DFT results

- As (arsenic) in Pm-3m: PBE elastic stiffness constant C44 24.45 GPa
- intermetallic CaMg4Y in P-6m2, biaxially strained by +1.6% in the (0001) plane, cell otherwise fixed: r2SCAN (remark: doubtful: it includes the strain energy of another functional's geometry) E(ε) − E(0) -0.581 meV per atom
- Sr2PbSnO6 (strontium lead tin oxide) in I4/m, at a pressure of 6 GPa: PBE (remark: doubtful) reciprocal of the direction-averaged inverse hole effective mass 1.575 mₑ
- WSSe, 2D slab, under an in-plane biaxial strain of +1%: Stillinger-Weber (force field) E(ε) − E(0) 2.763 meV per atom, average in-plane stress (tensile positive) 1.454 N/m
- CuAl7 in C2/m, -3.6% biaxial strain in the (001) plane: PBEsol atomic volume 14.9 Å^3/atom
- ScGaP2 (scandium gallium phosphide) in P3m1, at a pressure of 6 GPa: PBE theoretical energy gap 1.23 eV
- Co5Pd3 in Pm, +1% biaxial strain in the (100) plane: PBEsol theoretical energy gap 0.00 eV
- cubic perovskite strontium titanium trioxide, (111) in-plane biaxial strain of -2%: GW (G0W0 from PBE) theoretical lowest direct band-gap energy E_dir 3.619 eV; vs experimental value: unstrained SrTiO3 (perovskite, Pm-3m): smallest direct gap = 3.75 eV (ellipsometry)
- ordered NbSe1.5Te0.5 in P3m1: rSCAN (remark: doubtful: it includes the strain energy of another functional's geometry) E_form -0.84 eV/atom
- PbGeO3 in Pm-3m, -1% uniaxial strain along [001]: SCAN (remark: doubtful: the gap is so narrow that the bands may be crossed or inverted) theoretical lowest direct band-gap energy E_dir 1.861 eV
- PtNi3GeSi in P3m1: r2SCAN DOS near E_F (about ±0.2 eV) 0.533 states/eV per atom
- ordered W0.5Mo0.5Te2 in Pmmn, +0.75% axial strain in the [001] direction: PBE (remark: doubtful) reciprocal of the direction-averaged inverse hole effective mass 1.404 mₑ
- Ga2AlPAs2 in I-4m2, +2% biaxial strain in the (001) plane: LDA theoretical energy gap 0.59 eV
- BiSb (bismuth antimonide) in R3m, +4.5% axial strain in the [0001] direction: LDA atomic volume 32.0 Å^3/atom
- GaF3 in R-3c: r2SCAN (remark: doubtful: two programs disagree under PBEsol) c lattice constant 13.16 Å, mean nearest-neighbor separation 1.897 Å; vs experimental value: a = 5, c = 12.97 Å (VF3 type)
- La2YAl3O9 in Cmmm: mBJ (remark: doubtful) reciprocal of the direction-averaged inverse hole effective mass 1.010 mₑ
- InSbSe2Te in R3m: PBEsol+D3 theoretical energy gap 0.21 eV
- Tl3BiCl6 in Fm-3m: r2SCAN density 4.773 g/cc, mean nearest-neighbor separation 2.976 Å, cell parameter a 11.29 Å, mean distance between the Tl site and its first-shell neighbors 3.788 Å
- Co5Pd3Si2Ge2 in Pmm2: AM05 DOS near E_F (about ±0.4 eV) 0.829 states/eV per atom, spin polarization P close to the Fermi level -18.38 %, highest spin magnetic moment among all atomic sites 0.592 μB
- ordered W0.5Mo0.5S2, 2D slab, +2% in-plane uniaxial strain perpendicular to the shortest lattice vector: Stillinger-Weber (force field) E(ε) − E(0) 3.767 meV per atom, in-plane uniaxial stress (+ tensile, − compressive) 2.123 N/m
- GaAl2N3 (gallium aluminum nitride) in P3m1, shear strain of +4.5% between the [11-20] and [1-100] directions: r2SCAN E(ε) − E(0) 9.843 meV per atom, shear stress 6.420 GPa
- Si (elemental silicon) in C2/m: PBEsol atomic volume 20.9 Å^3/atom; vs experimental value: Si (Fd-3m): volume = 20.02 Å³/atom (298 K, diffraction)
- Sc3BN4 in Pm: PBE theoretical lowest direct band-gap energy E_dir 0.984 eV
- TaNbS2Se2, 2D slab, uniaxial strain of +2% parallel to the shortest primitive vector, no Poisson relaxation: PBE theoretical energy gap 0.00 eV
- TiB in Pnma, +3.38% shear strain between [001] and [010]: MACE-MPA-0 (machine-learned potential) E(ε) − E(0) 5.902 meV per atom, shear stress 5.374 GPa
- InAlPSb in Pmm2, (010) in-plane biaxial strain of -0.75%: GW (G0W0 from PBE) theoretical lowest direct band-gap energy E_dir 0.683 eV
- NaAg2PS4 in P-42_1m: r2SCAN (remark: doubtful) electron effective mass 0.29 mₑ
- Bi2S3 (bismuth sulphide) in R-3m: PBE+D3(BJ) (remark: without LO-TO splitting) highest-frequency Γ mode without LO–TO splitting 264 cm⁻¹
- ScAlN2 in P3m1: PBE atomic volume 12.6 Å^3/atom
- ordered HgS0.5Se0.5 in P3m1: PET-MAD-S 1.6 (machine-learned potential) atomic volume 28.0 Å^3/atom
- Pb2NbSnO6 (lead niobium tin oxide) in P4mm: LDA (remark: doubtful: it includes the strain energy of another functional's geometry) E_form -2.00 eV/atom
- HfTa2NbO8 (hafnium tantalum niobium oxide) in Imm2, (100) in-plane biaxial strain of +0.8%: PBE theoretical energy gap 0.00 eV